According to HSE, the (110) face of MgSnBi2 (I-42d) (11.9 Å film) has an ionization energy of 4.68 eV.

According to LDA, In_Pt in fluorite-type PtAl2 (Fm-3m) (1 in 16) has a density of electronic states g(E) within roughly 0.4 eV on either side of the Fermi level of 0.367 states/eV per atom.

At the HSE level, the (100) face of ZrTi2C3 (I4/mmm) (9.4 Å film) (remark: doubtful: it includes the strain energy of another functional's geometry) shows a specific surface energy of 3.52 J/m².

At the HSE level, YAlCO (P63mc) shows a lattice constant a of 3.434 Å, a cell length c of 10.41 Å, a density of 4.495 g/cm3, an average distance from each atom to its closest neighbor of 1.996 Å and a separation of the closest pair of atoms of 1.797 Å.

According to r²SCAN, N_i^{0} in PtAu (P4/nmm) (36-atom cell) has a maximum change in position of a host atom of 0.274 Å.

According to PET-MAD-S 1.6 (machine-learned potential), the (10-10) surface of Zr3Rh2AuAl3 (P-62m) (12.5 Å film) has a specific surface energy of 2.10 J/m².

According to GGA-PBEsol, SrLa3Ag2Zn2 (Cm) (remark: doubtful: the cell and its end members may not have kept one structure) has a mixing energy relative to Sr2AgZn and La2AgZn in the Amm2 structure of 16.80 meV/atom.

At the r²SCAN level, Pt2Ag3 (P2/m) shows a density of electronic states g(E) within roughly 0.4 eV on either side of the Fermi level of 0.438 states/eV per atom.

At the rMS-RPBEl level, Ca_Hf (4-fold site) in Hf3Ge2 (P4/mbm) (1 in 18) shows a density of electronic states g(E) within roughly 0.4 eV on either side of the Fermi level of 0.619 states/eV per atom.

At the rigid-ion Morse (force field) level, Zn2ZrSn3O10 (Cm) shows a G_VRH of 70.58 GPa, a Young's modulus E in the Hill approximation of 182.7 GPa, a maximum zone-centre vibrational frequency of the computational cell of 976.1 cm^-1, a Poisson's ratio (Voigt–Reuss–Hill average) of 0.294, a polycrystalline P-wave velocity of 6.436 km/s and an isotropic aggregate VS of 3.476 km/s.

At the HSE level, ErNiC2 (Amm2) shows a net magnetization of 0.76 μB/atom.

According to HSE, Cd_Al in Fr2AlSb2 (C2/c) (1 in 6) (remark: doubtful: the average over energy may be far from the value at the Fermi level itself, and can even change the other way) has a density of electronic states g(E) within roughly 0.4 eV on either side of the Fermi level of 0.537 states/eV per atom.

At the GGA-PBEsol level, CoNiAl3 (Imm2) shows a density of electronic states g(E) within roughly 0.2 eV on either side of the Fermi level of 0.603 states/eV per atom.

At the MS-PBEl level, the (010) face of MoSi3C4 (Cm) (6.1 Å film) shows an electron work function of 4.34 eV.

According to r2SCAN+rVV10, Nb_Au in β-Ti3Au (Pm-3n) (1 in 8) has a substitution energy E_sub of 2.31 eV.

At the LDA level, La2Co7PtSi2 (C2/m) shows a net magnetization of 0.39 μB/atom.

Measurements on BaSi2 (Pnma) find a band gap of 1.3 eV (orthorhombic BaSi2 type, 300 K, indirect). According to HSE, orthorhombic BaSi2 (Pnma) has a calculated widest DOS gap near the Fermi level EF of 1.276 eV and a calculated occupied-unoccupied gap of 1.276 eV.

According to HSE, Pt6Te7I (R3m) (far pair) has a density of electronic states g(E) within roughly 0.4 eV on either side of the Fermi level of 0.262 states/eV per atom.

According to HSE, a (100) film of YPdBC (about 9 Å thick (on the ordered crystal's own axes), with Pt for the outermost Pd) has an electron work function of 3.71 eV.

At the r²SCAN level, a (010) film of Ag2PdF4 (about 9 Å thick (on the ordered crystal's own axes), with Br for the outermost F) shows an electron affinity of 4.61 eV.

At the r²SCAN level, Zn_Ga in Ta5GaSi2 (Fmmm) (1 in 4) shows a density of electronic states g(E) within roughly 0.4 eV on either side of the Fermi level of 0.270 states/eV per atom.

According to BLYP, Ir3Ni (P-6m2) has a calculated bandgap of 0.00 eV.

At the GGA-PBEsol level, the (10-10) face of delafossite AgAlO2 (R-3m) (6.7 Å film) shows an electron work function of 5.42 eV.

According to GGA-PBEsol, Ge substituting for Pt (next to 11 Pt and 1 Ti) in TiPt8 (I4/mmm) (6.25% Ge) has a density of electronic states g(E) within roughly 0.4 eV on either side of the Fermi level of 0.695 states/eV per atom.

At the r2SCAN+SOC level, the (100) face of SrPd2Sb (Pnma) (3.9 Å film) shows an electron work function of 3.38 eV.

At the PET-OMAD-S (machine-learned potential) level, the (11-20) face of GaAl3As2Sb2 (P3m1) (4.2 Å film) shows a specific surface energy of 0.52 J/m².

At the r²SCAN level, the (010) surface of VTaO4 (P21/c) (7.0 Å film) shows a specific surface energy of 1.36 J/m².

At the GGA-PBEsol level, Li4Al3GaSe8 (I-4m2) shows a ΔHf of -0.99 eV per atom.

According to r²SCAN, Ge_Ga in chalcopyrite CuGaTe2 (1 in 8) has a lattice constant a of 6.051 Å, a cell length c of 12.05 Å, a doped-site bond distance d_avg, averaged over the 4 nearest neighbours of 2.758 Å and a ΔV_atom/V_atom of 0.887 %.

According to HSE, Te_i^{0} in BaMo6Te8 (R-3) (30-atom cell, from the pure elements) (remark: doubtful: it includes the strain energy of another functional's geometry) has an E_f of 1.68 eV.

Experiment gives undoped Mg2PN3 (Cmc21) a band gap of 5.3 eV (powder, N K-edge X-ray emission and absorption spectroscopy). At the GGA-PBEsol level, Be_Mg in Mg2PN3 (Cmc21) (1 in 16) shows a calculated widest DOS gap near the Fermi level EF of 3.679 eV and a calculated occupied-unoccupied gap of 3.679 eV.

According to r²SCAN, Hf3Zr3Ir4Cu2 (C2/m) has an average nearest-neighbor distance around Zr (CN = 8) of 2.826 Å and an average nearest-neighbor distance around Hf (CN = 8) of 2.826 Å.